Formula; Space group; System; Method; Remark; Magnetization M [Bohr magnetons per atom]; experimental value
Ta6Co16GeSi6; Fm-3m; -; PBE; -; 0.0; -
paramelaconite (Cu4O3); -; -; r2SCAN; -; 0.3; -
AgCr2Te4; #227; (001) in-plane biaxial strain of +1%, no out-of-plane cell relaxation; PBEsol; -; 0.8; -
VCo2NiSi2; Pmc21; -; LDA; -; 0.3; -
VPtNa2O4; #12; fixed Na2NiVO4 cell; PBE; -; 0.1; -
NiFeB; #46; uniaxial strain ε = +1.2% along [010]; LDA; -; 0.8; -
FeCo2Ni; Cmmm; -1.5% biaxial strain in the (001) plane, other dimensions held; PBE; -; 1.6; -
IrCaBa2O6; #225; uniaxial strain ε = +0.8% along [001]; PBE; "not the ground state; doubtful"; 0.3; -
NiO; -; two-dimensional crystal; RPBE; -; 0.6; -
NiAgRb2F6; #225; -; r2SCAN; -; 0.1; -
Gd2Li3CsTe5; #63; -; PBE+U; -; 0.0; -
CrBiO3; #155; uniaxial ε_[0001] = -3%, ε_⊥ = 0; PBE; -; 0.6; unstrained CrBiO3 (C2/c): saturation moment per atom = 0.01 μB (in a saturating field, approximate weak net moment of antiferromagnet, below 120 K)
Ni2Fe3; #71; -; WC; -; 1.8; Fe0.6Ni0.4 (alloy, Fm-3m): saturation moment per atom = 1.673 μB (5 K, SQUID magnetometry)
Bi2Mg2Eu; #164; -; PBEsol; -; 1.4; saturation moment per atom = 1.36 μB (trigonal CaAl2Si2-type, single crystal, 2 K, SQUID magnetometry)
Sr2RuNbO6; P4/mmm; -; r2SCAN; -; 0.1; -
MnCoNi2; Pmmm; +1% uniaxial strain along [001]; r2SCAN; -; 0.0; -
RuFe7; #229; -; PBEsol; -; 2.1; -
Pt6FeMn; #123; (100) biaxial strain, ε = +1.5%; PBEsol; -; 1.1; -
L12 GaFe3; -; moments aligned ferromagnetically; LDA; -; 1.7; -
CrSe2; #164; uniaxial strain ε = +3% along [11-20]; rVV10; -; 0.7; -
MnSSe; -; two-dimensional crystal; PBEsol; -; 0.9; -
Ni3CdO4; #12; strained +2.25% in shear between [100] and [001]; PBE; -; 0.0; -
VCrAs2; #164; -; PBE; -; 0.8; -
MnCu6O8; #166; fixed Ni6MnO8 cell; PBEsol; -; 0.2; -